We ran rigid-ion Morse (force field) on SnTiSr2O6 [I4/m] (at 8 GPa) and found that its volume is 12.2 Å³ per atom.
We ran PET-OMat-S (machine-learned potential) on LiInV2O6 [P4/mmm] and found that its volume is 11.2 Å³ per atom.
We ran r²SCAN on Pt2DySi2 [P4/nmm] and found that its volume is 17.3 Å³ per atom.
We ran GGA-PBEsol on ordered Zr0.5Ti0.5Si [P21/m] (-1.5% biaxial strain in the (100) plane) and found that its volume is 15.6 Å³ per atom.
When D022 NbAl3 [I4/mmm] is calculated with GGA-PBE, the volume is 16.0 Å³ per atom.
When Ga5Al3N8 [P3m1] (-0.5% uniaxial strain along [1-100]) is calculated with GGA-PBEsol, the volume is 11.0 Å³ per atom.
We ran vdW-DF-cx on Ge4Se3Te [Pm] (-3% biaxial strain in the (001) plane) and found that its volume is 23.6 Å³ per atom.
We ran GGA-PBEsol on NbTiMo2N4 [Pmmm] and found that its volume is 9.9 Å³ per atom.
When 6H-ZnS [P63mc] (-1.5% uniaxial strain along [0001]) is calculated with DFT-LDA, the volume is 18.3 Å³ per atom. Experiment gives unstrained ZnS (16-layer polytype, P63mc) a volume of 19.78 Å³/atom (diffraction).
When 1T-SnSSe is calculated with DFT-LDA, the volume is 23.3 Å³ per atom.
We ran GGA-PBE on ScLaSrO4 [I4mm] and found that its volume is 14.9 Å³ per atom.
When HfBaO2 [R3m] is calculated with GGA-PBE, the volume is 20.5 Å³ per atom.
We ran GFN1-xTB (tight binding) on InGa2N3 [Cm] (-1.5% biaxial strain in the (001) plane) and found that its volume is 13.9 Å³ per atom.
When ordered YGaAl0.5In0.5N3 [P1] (P1 order with 43% unlike pairs) is calculated with r²SCAN+D3(BJ)-ATM, the volume is 13.6 Å³ per atom.
When PbSnBa2O6 [P4/mmm] is calculated with GGA-PBEsol, the volume is 14.8 Å³ per atom.
When Mo3Ti3Si4 [Amm2] is calculated with PET-MAD-S 1.6 (machine-learned potential), the volume is 14.6 Å³ per atom.
We ran r²SCAN on AuI [P63mc] and found that its volume is 33.8 Å³ per atom. Measurements on AuI (P42/ncm) find a volume of 32.48 Å³/atom (diffraction).
We ran optB86b-vdW on Sn8CuCo [C222] and found that its volume is 23.1 Å³ per atom.
When ordered W0.5Mo0.5N [Pmma] is calculated with r²SCAN (remark: doubtful: the cells may differ in a second way, such as a distortion that only some of them made, so their differences needn't come from the stated change), the volume is 10.0 Å³ per atom.
We ran PET-OMAD-S (machine-learned potential) on ordered Hf0.25Zr0.75Si [Pmmm] and found that its volume is 17.4 Å³ per atom.
We ran DFT-LDA on Zr3Si3P8 [P-6] (at 20 GPa) and found that its volume is 14.4 Å³ per atom.
We ran GGA-PBEsol on NiAg3 [P4/mmm] and found that its volume is 15.0 Å³ per atom.
When wurtzite indium(III) nitride [P63mc] is calculated with LAK, the volume is 16.2 Å³ per atom. Experimentally, it has a volume of 15.39 Å³/atom (diffraction).
When SnZrSr2S6 [P-3m1] (at 4.5 GPa) is calculated with PET-OMat-S (machine-learned potential), the volume is 23.0 Å³ per atom.
When Sc2In2AlN5 [C2/m] (-0.75% uniaxial strain along [010]) is calculated with r²SCAN, the volume is 11.3 Å³ per atom.
When Al2ScLaO6 [I-42m] is calculated with revTPSS, the volume is 10.2 Å³ per atom.
We ran GGA-PBE on M-type lutetium tantalate (-1% biaxial strain in the (010) plane) and found that its volume is 11.8 Å³ per atom. In the lab, unstrained LuTaO4 (P2/c) shows a volume of 11.92 Å³/atom (diffraction).
We ran SevenNet-0 (machine-learned potential) on Al3AgCo2 [Cm] and found that its volume is 13.6 Å³ per atom.
We ran r²SCAN on ZrSi2 (zirconium disilicide) [I4/mmm] and found that its volume is 16.4 Å³ per atom. As measured, ZrSi2 (Cmcm) has a volume of 16.71 Å³/atom (diffraction).
When BaNaP6 [Cm] is calculated with GGA-PBE, the volume is 23.6 Å³ per atom.
When NbLaSr2O6 [Pmm2] (+1.5% biaxial strain in the (001) plane) is calculated with PET-OMat-S (machine-learned potential), the volume is 18.3 Å³ per atom.
We ran SevenNet-0 (machine-learned potential) on thortveitite-type magnesium diphosphate and found that its volume is 11.0 Å³ per atom. In experiments on it, the volume is 10.69 Å³/atom (diffraction).